{"compound": "FeCo8", "space_group": "I4/mmm", "system": "-1% uniaxial strain along [100]", "method": "PBEsol", "V/N [A^3/atom]": 10.4}
{"compound": "Mg5ZrTa3", "space_group": "C2", "method": "PBEsol", "V/N [A^3/atom]": 20.2}
{"compound": "B2 NpSe", "method": "r²SCAN", "V/N [A^3/atom]": 23.3}
{"compound": "BiSb3P4S4", "space_group": "P1", "method": "LDA", "V/N [A^3/atom]": 24.0}
{"compound": "Rb2TlCl5", "space_group": "I4mm", "method": "HSE06", "V/N [A^3/atom]": 35.7}
{"compound": "β-GaS", "system": "+0.75% axial strain in the [112̄0] direction", "method": "HSE06+D3", "V/N [A^3/atom]": 22.1, "experiment": "unstrained GaS (P63/mmc): volume 21.57 Å³/atom (diffraction)"}
{"compound": "Zn₂BaRb₂S₄", "space_group": "#1", "method": "PET-MAD-S 1.6 (machine-learned potential)", "V/N [A^3/atom]": 29.1}
{"compound": "BeAsP", "space_group": "#33", "method": "PET-OMAD-S (machine-learned potential)", "V/N [A^3/atom]": 17.7}
{"compound": "Ni₂TiZr₂Si₃", "space_group": "#36", "method": "MACE-MPA-0 (machine-learned potential)", "V/N [A^3/atom]": 15.0}
{"compound": "PbTaC₂", "space_group": "#156", "method": "r2SCAN+rVV10", "V/N [A^3/atom]": 16.7}
{"compound": "Ga3B3As4Sb2", "space_group": "P3m1", "method": "PBEsol", "V/N [A^3/atom]": 19.6}
{"compound": "In₃AgNiRh", "space_group": "#38", "system": "-2% isotropic strain within the (001) plane", "method": "r²SCAN", "V/N [A^3/atom]": 16.8}
{"compound": "V₂ZnO₄", "space_group": "#141", "system": "+1% isotropic strain within the (100) plane", "method": "MACE-MPA-0 (machine-learned potential)", "V/N [A^3/atom]": 11.4, "experiment": "unstrained V2ZnO4 (Fd-3m): volume 10.62 Å³/atom (diffraction)"}
{"compound": "Ga₆As₃P₂Sb", "space_group": "#8", "system": "+1% axial strain in the [001] direction", "method": "PET-MAD-S 1.6 (machine-learned potential)", "V/N [A^3/atom]": 23.1}
{"compound": "Zr₂LaCd₃", "space_group": "#123", "method": "BEEF-vdW", "V/N [A^3/atom]": 24.2}
{"compound": "AlScGa₂O₆", "space_group": "#12", "method": "r²SCAN", "V/N [A^3/atom]": 10.1}
{"compound": "NiPdGe₂", "space_group": "#11", "method": "HSE06", "V/N [A^3/atom]": 14.6}
{"compound": "CdFeMn", "space_group": "#62", "method": "PBEsol", "V/N [A^3/atom]": 14.4}
{"compound": "Al₂Co₄RuCr", "space_group": "#166", "method": "r²SCAN", "V/N [A^3/atom]": 11.9}
{"compound": "Ag₄PdCa₅", "space_group": "#123", "system": "-0.5% axial strain in the [100] direction", "method": "HSE06", "V/N [A^3/atom]": 25.4}
{"compound": "Ga₂Ni₃Sc", "space_group": "#194", "system": "-2% axial strain in the [0001] direction", "method": "PET-OMat-S (machine-learned potential)", "V/N [A^3/atom]": 13.6}
{"compound": "Lu₆Se₅", "space_group": "#12", "system": "-1.6% isotropic strain within the (001) plane", "method": "r²SCAN", "V/N [A^3/atom]": 22.9}
{"compound": "Cr₅Y₃O₁₂", "space_group": "#230", "method": "PBEsol", "V/N [A^3/atom]": 11.5}
{"compound": "ZrCdF₆", "space_group": "#163", "method": "HSE06", "V/N [A^3/atom]": 17.3}